Calculated properties

Task: estimate the r2SCAN result for Mg3B6C8 in C2221.
Answer: shear modulus 113 GPa and Young's modulus 273 GPa

Task: estimate the r2SCAN+rVV10 result for PtSnS2 in P21/c.
Answer: volume 20.7 Å³/atom

Q: What does a fit to the RPA's screening (on r2SCAN's bands) give for NaLiGa2Te4 in I-4?
A: The inverse range of the screening is 1.09 Å⁻¹.

Task: estimate the PBEsol+DMFT at 600 K with a fixed double counting, paramagnetic result for Fe5Co3Ni2 in P2/m.
Answer: paramagnet's gap by DMFT 0.0 eV, largest instantaneous local moment along one axis by DMFT 2.68 μB and paramagnet's largest lasting local moment along one axis by DMFT 2.40 μB

Task: estimate the HSE06 result for BiNbReO6 in Pc.
Answer: calculated band gap 1.85 eV

Q: What does r2SCAN give for MgMn4Ge3 in Cmmm?
A: The density is 6.13 g/cm³, the energy above competing phases is 149 meV/atom, the cohesive energy is 3.36 eV/atom and the states at Fermi level is 0.32 per eV per atom.

Task: estimate the r2SCAN result for Ni2GaAl3O8 in P4122.
Answer: shear modulus 112 GPa

Q: What does r2SCAN+U give for AlMo2(BO3)3 in P-3c1?
A: The shear modulus is 103 GPa and the Young's modulus is 265 GPa.

Q: What does r2SCAN give for Ti3MoN5 in Pmma?
A: The density is 5.57 g/cm³, the cohesive energy is 6.29 eV/atom and the states at Fermi level is 0.23 per eV per atom.

Q: What does r2SCAN give for the (1 0 1) facet of rutile ruthenium dioxide?
A: The work function is 5.31 eV.
Experimentally, RuO2 (P42/mnm) has a work function of 4.95 eV (uniformly oxidised above 600 C).

Task: estimate the r2SCAN+U result for CuNiO2 in Cmme.
Answer: volume 9.4 Å³/atom

Q: What does r2SCAN+DMFT at 600 K with a fixed double counting give for TiTaMn6 in Pmm2 (double counting: fixed, bands: r2scan, kelvin: 600)?
A: The magnetic ions' share of the states at the poorer edge of the gap by DMFT, taken as 0 if there is no gap or a wide band sets it is 0.00 %.

Task: estimate the r2SCAN result for uranium diboride in P6/mmm.
Answer: shear modulus 213.7 GPa and Young's modulus 476 GPa
When it is measured, the shear modulus is 145.5 GPa (polycrystal, resonant ultrasound) and the Young's modulus is 316.3 GPa (polycrystal, resonant ultrasound).

Task: estimate the r2SCAN result for the (1 0 0) facet of Ca2Ni2O5 in Pbam.
Answer: surface energy 1.27 J/m2

Task: estimate the r2SCAN result for Co13Ga3 in Amm2.
Answer: shear modulus 79 GPa and Young's modulus 208 GPa

Q: What does r2SCAN give for Ba5NiO2 in I4/mmm?
A: The formation energy is -1.24 eV/atom.

Q: What does PBEsol give for LaThCo2Ni8 in P6/mmm?
A: The volume is 13.5 Å³/atom.

Q: What does r2SCAN+U give for AlGeTaO6 in P-31c?
A: The calculated band gap is 3.44 eV.

Task: estimate the r2SCAN result for the (100) surface of MgB2O4 in P21/c.
Answer: surface energy 1.03 J/m2

Q: What does r2SCAN give for Sr3YFeN4 in P21/m?
A: The formation energy is -1.01 eV/atom.

Task: estimate the r2SCAN+rVV10 result for the (100) surface of TlPm4Se3 in I4/mmm.
Answer: work function 3.17 eV

Q: What does r2SCAN give for Ba2O in P3m1?
A: The largest atomic moment is 0.08 μB, the magnetisation is 0.00 T, the size of the spin polarisation at Fermi level is 77 % and the lead of parallel spins over the best other order is 38 meV per magnetic atom.

Q: What does r2SCAN give for AlRhO3 in R-3?
A: The net magnetic moment is 0.00 μB/atom.

Task: estimate the r2SCAN result for LaCr3 in Cmcm.
Answer: density 6.00 g/cm³, energy above competing phases 57 meV/atom, cohesive energy 3.54 eV/atom and states at Fermi level 0.46 per eV per atom

Task: estimate the r2SCAN result for Hf4TaBC4 in I4/m.
Answer: density 12.79 g/cm³, energy above competing phases 81 meV/atom, cohesive energy 7.97 eV/atom and states at Fermi level 0.15 per eV per atom

Q: What does r2SCAN give for Y4B in Cmcm?
A: The volume is 27.4 Å³/atom.

Task: estimate the r2SCAN+rVV10 result for SiSe3 in C2/m.
Answer: volume 28.8 Å³/atom

Q: What does PBEsol give for Ba3Nb2Mo2O12 in Ama2?
A: The bulk modulus is 197 GPa.

Q: What does HSE06 give for lead monofluoride in R-3m?
A: The calculated band gap is 0.00 eV.

Task: estimate the r2SCAN result for NiBe3O in P-4m2 (remark: the magnetic order is undecided).
Answer: net magnetic moment 0.09 μB/atom

Q: What does r2SCAN give for orthorhombic silver aluminate?
A: The formation energy is -2.11 eV/atom.

Q: What does r2SCAN give for Mn3MoN4 in P-43m?
A: The formation energy is -0.59 eV/atom.